Computed values

We ran PET-OMat-S (machine-learned potential) on HgZnTe2 (P-4m2) (-3% biaxial strain in the (001) plane) and found that its average lattice thermal conductivity at 300 K is 1.528 W m-1 K-1, its κ_lat ⊥ c at 300 K is 1.657 W m-1 K-1, its lattice thermal conductivity parallel to c (300 K) is 1.270 W m-1 K-1 and its directionally averaged lattice thermal conductivity at 300 K without isotope scattering is 1.539 W m-1 K-1. When sinoite (Si2N2O) is calculated with PET-OMAD-S (machine-learned potential), the average lattice thermal conductivity at 300 K is 63.19 W m-1 K-1 and the directionally averaged lattice thermal conductivity at 300 K without isotope scattering is 64.10 W m-1 K-1. When Al4PAs3 (R3m) (at 2 GPa) is calculated with PET-OMAD-S (machine-learned potential), the average lattice thermal conductivity at 300 K is 43.16 W m-1 K-1, the κ_lat ⊥ c at 300 K is 48.08 W m-1 K-1 and the directionally averaged lattice thermal conductivity at 300 K without isotope scattering is 43.16 W m-1 K-1. When 1T-HfSe2 (+3.6% shear strain between [1-100] and [11-20]) is calculated with PET-MAD-S 1.6+D3(BJ) (machine-learned potential), the average lattice thermal conductivity at 300 K is 6.046 W m-1 K-1, the κ_lat ⊥ c at 300 K is 8.242 W m-1 K-1, the lattice thermal conductivity parallel to c (300 K) is 1.653 W m-1 K-1 and the directionally averaged lattice thermal conductivity at 300 K without isotope scattering is 6.096 W m-1 K-1. We ran r2SCAN meta-GGA on LiTiPtAl (F-43m) and found that its average lattice thermal conductivity at 300 K is 19.12 W m-1 K-1 and its directionally averaged lattice thermal conductivity at 300 K without isotope scattering is 19.71 W m-1 K-1. We ran PET-OMAD-S (machine-learned potential) on TiPtSi (F-43m) (at 8 GPa) and found that its average lattice thermal conductivity at 300 K is 37.76 W m-1 K-1 and its directionally averaged lattice thermal conductivity at 300 K without isotope scattering is 39.75 W m-1 K-1. When InAl3N4 (P3m1) (+2% uniaxial strain along [0001]) is calculated with PET-MAD-S 1.6 (machine-learned potential), the average lattice thermal conductivity at 300 K is 93.35 W m-1 K-1, the κ_lat ⊥ c at 300 K is 119.1 W m-1 K-1, the lattice thermal conductivity parallel to c (300 K) is 41.87 W m-1 K-1 and the directionally averaged lattice thermal conductivity at 300 K without isotope scattering is 93.89 W m-1 K-1. Measurements on LiAlO2 (P41212) find a thermal conductivity of 13.5 W/(m K) (300 K, experimental value quoted from Ortiz et al.). When delta-LiAlO2 is calculated with r2SCAN meta-GGA, the average lattice thermal conductivity at 300 K is 24.02 W m-1 K-1, the κ_lat ⊥ c at 300 K is 25.43 W m-1 K-1, the lattice thermal conductivity parallel to c (300 K) is 21.18 W m-1 K-1 and the directionally averaged lattice thermal conductivity at 300 K without isotope scattering is 24.21 W m-1 K-1.